At the GGA-PBEsol level, ZnCuSrGe₂ (I4̄m2) (+1.5% biaxial strain in the (001) plane) shows a V/N of 19 Å3/atom.

At the GGA-PBE level, NbAlPbLaO₆ (F4̄3m) (-1% biaxial strain in the (111) plane) shows a V/N of 12 Å3/atom.

At the GGA-PBEsol level, lithium nickelate (P4̄m2) shows a V/N of 10 Å3/atom.

According to rigid-ion Morse (force field), ordered Zr₀.₅Ti₀.₅O₂ (I4₁/amd) (+1.5% biaxial strain in the (100) plane) has a V/N of 13 Å3/atom.

At the GGA-PBEsol level, Sb (P4/mmm) shows a V/N of 29 Å3/atom. Measurements on Sb (R-3m) find a volume of 30.20 Å³/atom (diffraction).

According to GGA-PBEsol, Ag2ZnSnTe4 (I-42m) (-4.5% uniaxial strain along [001]) has a V/N of 31 Å3/atom.

According to r²SCAN+rVV10, brucite MgH₂O₂ (P3̄m1) has a V/N of 8 Å3/atom. In the lab, it shows a volume of 8.15 Å³/atom (diffraction).

At the MACE-MPA-0 (machine-learned potential) level, cubic ZrO2 (Fm-3m) shows a V/N of 11 Å3/atom. Experimentally, it has a volume of 10.99 Å³/atom (diffraction).

At the GGA-PBE level, Al₇Au₃Lu (R3̄c) (-1% uniaxial strain along [11-20]) shows a V/N of 18 Å3/atom. Experiment gives unstrained Al7Au3Lu (R-3c) a volume of 17.52 Å³/atom (diffraction).

At the GGA-PBE level, SnGeO2S2 (Cmmm) (at 16 GPa) shows a V/N of 14 Å3/atom.

According to r²SCAN+SOC, InAl2As2Bi (P3m1) has a V/N of 27 Å3/atom.

At the GGA-PBEsol level, Rh₂CeP₂ (P4/nmm) shows a V/N of 16 Å3/atom.

According to PET-OMAD-S (machine-learned potential), GeSi3O8 (P3) (-1.2% biaxial strain in the (0001) plane) has a V/N of 16 Å3/atom.

According to MACE-MPA-0 (machine-learned potential), ordered Sc₀.₅In₀.₅N (R3̄m) (+2% biaxial strain in the (0001) plane) has a V/N of 13 Å3/atom.

At the DFT-LDA level, lithium cuprate (C2/c) (-0.5% uniaxial strain along [100]) shows a V/N of 10 Å3/atom. When unstrained Li2CuO2 (Immm) is measured, the volume is 9.80 Å³/atom (diffraction).

According to PET-OMAD-S (machine-learned potential), InAl₂Ni (P2/m) (-1.2% biaxial strain in the (001) plane) has a V/N of 16 Å3/atom.

At the optB88-vdW level, W3Mo4 (R-3m) shows a V/N of 16 Å3/atom.

According to SevenNet-l3i5 (machine-learned potential), CrPAs (C2/m) has a V/N of 14 Å3/atom.

According to GGA-PBEsol, HfSnO₄ (Cmmm) has a V/N of 12 Å3/atom.

At the DFT-LDA level, L12 TaRh3 (Pm-3m) shows a V/N of 14 Å3/atom. When it is measured, the volume is 14.38 Å³/atom (diffraction).

At the GGA-PBEsol level, Cs2ClBr (P4/mmm) shows a V/N of 36 Å3/atom.

At the GGA-PBE level, Mg8Ni4C (Fd-3m) shows a V/N of 16 Å3/atom.

According to SevenNet-l3i5 (machine-learned potential), ordered InP₀.₂₅As₀.₇₅ (Cmmm) has a V/N of 23 Å3/atom.

According to PBE+D3(BJ), Si₆GeSn₅ (Cm) has a V/N of 28 Å3/atom.

According to GGA-PBEsol, RuTiO₄ (Pmn2₁) (-2.25% uniaxial strain along [001]) has a V/N of 10 Å3/atom.

According to r²SCAN+rVV10, TiLiO₃ (P4mm) has a V/N of 11 Å3/atom.

At the r²SCAN level, Hf₂WTa₄C₇ (Cm) shows a V/N of 11 Å3/atom.

According to GGA-PBE, MnFe2Ge (R-3m) (-1.5% biaxial strain in the (0001) plane) (remark: doubtful) has a V/N of 11 Å3/atom.

According to PET-OMat-S (machine-learned potential), B₂PSb (R3m) has a V/N of 15 Å3/atom.

At the PET-MAD-S 1.6 (machine-learned potential) level, PbSi₅C₂Ge₄ (Pm) shows a V/N of 19 Å3/atom.

According to MACE-MPA-0 (machine-learned potential), ZnGa₂O₄ (R3m) has a V/N of 11 Å3/atom.

According to MACE-MPA-0 (machine-learned potential), HfGe2VO8 (C222) has a V/N of 12 Å3/atom.